Simulation summary

cubic CaF₂ by HSE06 -> calculated least direct gap 9.72 eV; vs measured: smallest direct gap = 12.1 eV (far-UV reflectance)
Zr3O4F4 in P-6 by HSE06 -> calculated least direct gap 5.56 eV
ZnGaBiTe in R3m by HSE06 -> calculated least direct gap 0.14 eV
rhombohedral Li₄ZnN₂ in R3̄m by HSE06 -> calculated least direct gap 3.12 eV
Tl2Sr2U3O12 in R-3m by HSE06 -> calculated least direct gap 3.47 eV
triclinic Na₂(NO₃)(OH) in P1 by r2SCAN+rVV10 -> calculated least direct gap 2.78 eV
tetragonal Cs₂BaF₄ in I4̄2d by HSE06 -> calculated least direct gap 8.24 eV
trigonal Ba₃P₆O₆N₈ in P3̄ by HSE06 -> calculated least direct gap 6.10 eV, density 4.42 g/cm³, energy above competing phases -57 meV/atom
trigonal LaBiO₂S in P3m1 by HSE06 -> calculated least direct gap 3.90 eV
cubic Li₆BeO₄ in Fd3̄m by HSE06 -> calculated least direct gap 6.86 eV
orthorhombic ZnSeO₄ in Pnma by HSE06 -> calculated least direct gap 4.55 eV
CuI in P-3m1 by HSE06 -> calculated least direct gap 2.89 eV; vs measured: CuI (sphalerite, F-43m): band gap = 2.95 eV (298 K, direct)
rhombohedral AgZnF₃ in R3̄c by HSE06 -> calculated least direct gap 3.97 eV
monoclinic Sc₂AlO₃(BO₃) in P2₁/m by r2SCAN -> calculated least direct gap 5.09 eV
trigonal LiZr₃O₅N in P3m1 by HSE06 -> calculated least direct gap 4.30 eV, density 5.47 g/cm³, energy above competing phases 170 meV/atom
orthorhombic AgHgGaSe₃ in C222₁ by HSE06 -> calculated least direct gap 1.58 eV